DFT results

According to B1WC, Ba3Bi2O5Se (space group P4/mmm, tetragonal) has a theoretical Eg (direct) of 1.066 eV.

At the HISS level, Si6GeCSn4 (space group C2, monoclinic) (ε_biax = -1.2% in the (001) plane) (remark: doubtful) shows a theoretical Eg (direct) of 0.357 eV.

According to r2SCAN, CdZnAl4O8 (space group F-43m) has a theoretical Eg (direct) of 3.933 eV.

At the GW (G₀W₀@r2SCAN) level, ZnInAlSe3Te (space group P1) shows a theoretical Eg (direct) of 2.457 eV.

At the HSE06 level, strontium peroxide (space group Immm, orthorhombic) (P = 5 GPa) shows a theoretical Eg (direct) of 4.469 eV.

At the evGW0@r2SCAN level, SnGeSTe (space group R3m, rhombohedral) (remark: doubtful: the gap is so narrow that the bands may be crossed or inverted) shows a theoretical Eg (direct) of 0.112 eV.

According to B1WC, MgV2S6 (space group C2/m) has a theoretical Eg (direct) of 1.702 eV.

At the HSE06 level, MgScCuP2 (space group P3m1, trigonal) (remark: doubtful) shows a theoretical Eg (direct) of 1.446 eV.

According to DD-PBE0, CsAgPtF6 (space group P312) has a theoretical Eg (direct) of 7.189 eV.

At the DD-r2SCANH level, Cs2OsO2F4 (space group C2/m, monoclinic) (ε_[001] = -2.4%, uniaxial) shows a theoretical Eg (direct) of 5.586 eV.

According to PBEsol, magnesium germanium nitride (space group R-3m, rhombohedral) has a theoretical Eg (direct) of 0.889 eV. In the lab, MgGeN2 (Pna21) shows a band gap of 4.28 eV (film, optical transmittance).

According to HSE06, Y2TeH4 (space group R-3m, rhombohedral) (cell parameters taken from La2TeH4) has a theoretical Eg (direct) of 2.262 eV.

At the PBE0 level, SrBi2O6 (space group P-31m) (at 12 GPa) shows a theoretical Eg (direct) of 3.889 eV.

At the HSE06 level, GaAl3N4 (space group R-3m, rhombohedral) shows a theoretical Eg (direct) of 5.357 eV. As measured, Al0.75Ga0.25N (alloy, wurtzite, P63mc) has a band gap of 5.25 eV (film, 300 K, deep-UV photoluminescence).

At the HSE06 level, MgZn4S3Te2 (space group Imm2, orthorhombic) shows a theoretical Eg (direct) of 2.079 eV.

According to PBEsol0+SOC, Mg2Hg2Zn3Te7 (space group R3m, rhombohedral) has a theoretical Eg (direct) of 1.580 eV.

At the HSE06 level, CsGaSe2 (space group C2/c) shows a theoretical Eg (direct) of 3.541 eV and a harmonic mean of the directional hole effective masses of 1.390 m_0.

According to PBEsol+U, ZnIn2Te2Se2 (space group C2, monoclinic) has a theoretical Eg (direct) of 0.665 eV.

At the HSE06 level, aluminum arsenate (space group P2_1, monoclinic) (cell parameters taken from AlPO4) shows a theoretical Eg (direct) of 6.394 eV.

According to r2SCAN, zirconium titanate (space group C2, monoclinic) has a theoretical Eg (direct) of 3.392 eV. When ZrTiO4 (alloy, Pbcn) is measured, the band gap is 3.65 eV (diffuse reflectance at room temperature).

At the HSE06 level, α-tin monosulfide (space group Pnma, orthorhombic) (ε_[010] = -0.75%, uniaxial) shows a theoretical Eg (direct) of 1.681 eV, a strain energy of 0.208 meV/atom and a uniaxial tensile stress (negative in compression) of -0.355 GPa. Experimentally, unstrained SnS (orthorhombic, Pnma) has a smallest direct gap of 1.3 eV.

According to r2SCAN+SOC, Mg3Hg2ZnS6 (space group P3m1, trigonal) (cell parameters taken from Cd3Hg2ZnS6) has a theoretical Eg (direct) of 0.921 eV.

At the PBEsol level, KRbCdZn2Se4 (space group Cm, monoclinic) shows a theoretical Eg (direct) of 1.301 eV.

At the GW (G₀W₀@HSE06) level, gallium arsenide (space group P4_2/mnm, tetragonal) (ε_biax = +3.6% in the (001) plane) shows a theoretical Eg (direct) of 1.089 eV. Experiment gives unstrained GaAs (sphalerite, F-43m) a band gap of 1.42 eV (298 K).

According to HISS+SOC, K2Li2Cd2Se3S (space group C2, monoclinic) has a theoretical Eg (direct) of 2.814 eV.

At the HSE06 level, Ti2Pt2GeSi (space group R3m) (-3% biaxial strain in the (0001) plane) shows a theoretical Eg (direct) of 2.115 eV.

According to HSE06, Cd2SeTe (space group I-42d, tetragonal) has a theoretical Eg (direct) of 1.426 eV.

According to r2SCAN, dolomite-type BaB2TiO6 has a theoretical Eg (direct) of 2.930 eV.

According to HSE06, Sc3In3Ga2N8 (space group P2/m, monoclinic) (ε_biax = +2.4% in the (010) plane) has a theoretical Eg (direct) of 2.286 eV.

At the PBEsol level, Rb3LuBrCl5 (space group P1, triclinic) shows a theoretical Eg (direct) of 4.829 eV.

According to HSE06, Pb2HfZrO6 (space group P1, triclinic) (P = 1.5 GPa) has a theoretical Eg (direct) of 4.155 eV.

At the HSE06 level, CsTl2I3 (space group P-3m1, trigonal) (cell parameters taken from CsK2I3) shows a theoretical Eg (direct) of 3.480 eV.